orthorhombic Al3PtWTi (space group #38), -3% uniaxial strain along [010], other dimensions held by PBEsol+DMFT -> largest paramagnetic-state d-shell local moment at long times 0.079 μ_B, highest instantaneous on-site magnetic moment of the d electrons 1.601 μ_B, QP mass enhancement 1.075
monoclinic ZnHgCdTe3 (space group #8) by HSE06 hybrid DFT -> calculated band gap 1.09 eV
monoclinic ordered In0.75Al0.25P (space group #6) by rMS-RPBEl -> calculated minimum direct band gap 1.394 eV; vs expt.: In0.75Al0.25P (alloy, P63mc): band gap 2.05 eV (nanostructure, 300 K, cathodoluminescence)
monoclinic ordered In0.25Ga0.5Al0.25Sb0.25P0.75 (space group #6) by GFN1-xTB (tight binding) -> mean atomic volume 23.8 Å^3/atom
rocksalt silicon monotelluride by rSCAN (remark: doubtful: it includes the strain energy of another functional's geometry) -> energy per atom referenced to the Cmc21 structure 313.4 meV atom⁻¹
tetragonal yttrium tantalate (YTaO4) (space group #125) by LAK -> calculated minimum direct band gap 5.016 eV; vs expt.: YTaO4 (C2/c): optical gap 5.0 eV (single crystal, absorption edge from Tauc plots of polarized transmittance)
rhombohedral WTa4 (space group #166), -4.5% uniaxial strain along [11-20] by r2SCAN+SOC -> mean atomic volume 17.3 Å^3/atom
Mn6GaSn2Si3 (space group Cmmm), at 8 GPa by DFT (PBEsol) -> magnetic moment 0.50 μ_B/atom
orthorhombic ordered AlP0.2Sb0.8 (space group #44) by MS-PBEl (remark: doubtful: it includes the strain energy of another functional's geometry) -> E_f -0.26 eV/atom
trigonal CuLaS2 (space group #156), at 2 GPa by r2SCANh -> calculated minimum direct band gap 2.819 eV
cubic LuBa2PO6 (space group #225) by r2SCAN-L -> mean atomic volume 12.7 Å^3/atom
stannite-type CdCu2SiTe4, +3% biaxial strain in the (110) plane by SevenNet-l3i5+D3(BJ) (machine-learned potential) (remark: without LO-TO splitting) -> maximum zone-center phonon frequency (no LO-TO splitting) 339 cm-1
tetragonal AlKSe2 (space group #140) by evGW@r2SCAN -> calculated minimum direct band gap 5.061 eV
YCo3B2 (space group P6/mmm), at 10 GPa by r2SCAN meta-GGA -> average DOS within approximately ±0.2 eV of the Fermi level 0.493 states/eV per atom
tetragonal Pt6MoMg (space group #123) by SOGGA -> average DOS within approximately ±0.2 eV of the Fermi level 0.651 states/eV per atom
tetragonal ZnPdLa2As2O2 (space group #115), +2.4% biaxial strain in the (110) plane, other dimensions held by r2SCAN meta-GGA -> lowest optical-branch frequency at the BZ center (negative for an imaginary mode) 39.41 cm-1
monoclinic Cs2FrI3F6 (space group #12) by DD-RSH-CAM -> calculated band gap 6.20 eV
tetragonal GaHg2AgS4 (space group #121) by PET-OMat-S (machine-learned potential) -> c44 25.04 GPa, Poisson's ratio (Voigt–Reuss–Hill average) 0.351, polycrystalline longitudinal elastic wave velocity vl 3.596 km s⁻¹, transverse wave speed cT in a polycrystalline solid 1.725 km s⁻¹, ΘD (elastic) 198.8 K
tetragonal AlInZn (space group #129) by DFT (PBEsol) (remark: doubtful: the k-mesh, or the interpolation on it, may be too coarse) -> unit cell dimension a 4.052 Å, lattice parameter c 6.886 Å
trigonal Ag3RbSe2 (space group #164) by LDA (VWN) -> directionally averaged hole effective mass (harmonic mean) 0.523 m_0
rhombohedral TaTiCN (space group #166) by PET-OMAD-S (machine-learned potential) -> incompressibility 275 GPa
Y10PN (space group P2/m) by DFT (PBEsol) -> lowest optical-branch frequency at the BZ center (negative for an imaginary mode) 33.48 cm-1
orthorhombic ordered ZnS0.8Se0.2 (space group #44) by Stillinger-Weber (force field) -> incompressibility 81 GPa
trigonal Ti2WTaC4 (space group #156), on the lattice of TaWMo2C4 by DFT (PBEsol) -> average DOS within approximately ±0.2 eV of the Fermi level 0.598 states/eV per atom